DFT results

compound  space group  case  functional  remark  result  experiment
AgAuMg2  P4/mmm  neutral magnesium antisite on the gold site (Mg_Au), 32-atom cell, from the pure elements  DFT (r2SCAN)  -  E_f 1.1 eV  -
Ba2O  P4/nmm  (100) slab, 10.1 Å film  MS-PBEl  -  workfunction 2.0 eV  -
anticotunnite cesium sulfide  -  (110) slab, 13.5 Å film  hybrid DFT (HSE06)  -  surface energy per unit area 0.2 J/m2  -
IrMoSi  Pnma  neutral molybdenum antisite on the iridium site (Mo_Ir), 24-atom cell  HSE12s  -  DOS near EF (about ±0.4 eV) 0.458 states/eV per atom  -
PdTa  P4/mmm  -  SevenNet-0 (machine-learned potential)  -  C11 181.9 GPa; C12 190.0 GPa; C13 201.2 GPa; C33 309.6 GPa; C44 69.56 GPa  -
Ta2Si  I4/mcm  Bi substituting for Si, 1 in 8  hybrid DFT (HSE06)  -  substitution energy E_sub 5.0 eV  -
GaAl3Sb4  Cc  neutral Sb vacancy (site 4 of 4), 32-atom cell, from the pure elements  r2SCAN+SOC  doubtful: it includes the strain energy of another functional's geometry  E_f 3.8 eV  -
Ta3Nb5  P4/mmm  (110) surface, 6.9 Å film  r2SCAN+D3(BJ)-ATM  -  workfunction 4.7 eV  -
CdCu2GeSe2Te2  P1  -  hybrid DFT (HSE06)  -  calculated bandgap energy 0.9 eV  -
N2SbU2  I4/mmm  (101) slab, 3.6 Å film  DFT (LDA)  -  calculated bandgap energy 0.0 eV  -
Al3CuGa2Y3  P-62m  (10-10) slab, 6.0 Å film  HSEsol  doubtful: it includes the strain energy of another functional's geometry  surface energy per unit area 1.6 J/m2  -
ordered Ga0.75Al0.25As0.125Sb0.875  P3m1  neutral arsenic antisite on the aluminum site (As_Al) (site 1 of 2), 48-atom cell, from the pure elements  r2SCAN+D3(BJ)-ATM  doubtful: it includes the strain energy of another functional's geometry  E_f 1.7 eV  -
gamma-CsPbI3  Pnma  -  LAK  doubtful: it includes the strain energy of another functional's geometry  formation energy per atom -1.4 eV/atom  formation enthalpy -538.9 kJ/mol (solution calorimetry in DMSO)
Au3GeLa  Cm  (010) slab, 13.0 Å film  DFT (PBEsol)  -  workfunction 4.2 eV  -
Br3CsIn  Fm-3m  (110) slab, 12.1 Å film  DFT (PBEsol)  -  calculated bandgap energy 0.4 eV  -
CoNi  P-6m2  -  vdW-DF2  -  total magnetic moment per atom 1.1 μB per atom  CoNi (Fm-3m): saturation moment per atom 1.2 μB (extrapolated to 0 K and infinite field, magnetic induction)
O4SbSc  P2_1/c  -  DFT (PBEsol)  -  orientationally averaged effective hole mass (harmonic average) 1.839 m_e; median ħω of optical transitions 7.885 eV  -
Ga3Ti2  P4/m  -  hybrid DFT (HSE06)  doubtful: it includes the strain energy of another functional's geometry  formation energy per atom -0.5 eV/atom  -
Mn4MoV5  P4/mmm  (101) slab, 8.5 Å film  hybrid DFT (HSE06)  doubtful: it includes the strain energy of another functional's geometry  surface energy per unit area 3.7 J/m2  -
Pt2Au  P-3m1  (0001) surface, 13.9 Å film  EAM (force field)  -  surface energy per unit area 1.6 J/m2  -
CuPd6Sn2  P4_2/mnm  indium on the palladium site (In_Pd) (13-fold site), 1 in 24  DFT (r2SCAN)  -  DOS near EF (about ±0.4 eV) 0.391 states/eV per atom  -
SnGeSi7C3  Cm  -  vdW-DF2  doubtful: it includes the strain energy of another functional's geometry  mixing energy relative to Ge2Si7C3 and Sn2Si7C3 in the Cm structure 52.51 meV atom⁻¹  -
Al2Rh2Sr  P4/nmm  -  PET-OMat-S (machine-learned potential)  -  volume 19 A^3/atom  -
Hf3TaNb2C6  C2/m  -  DFT (r2SCAN)  -  volume 12 A^3/atom  -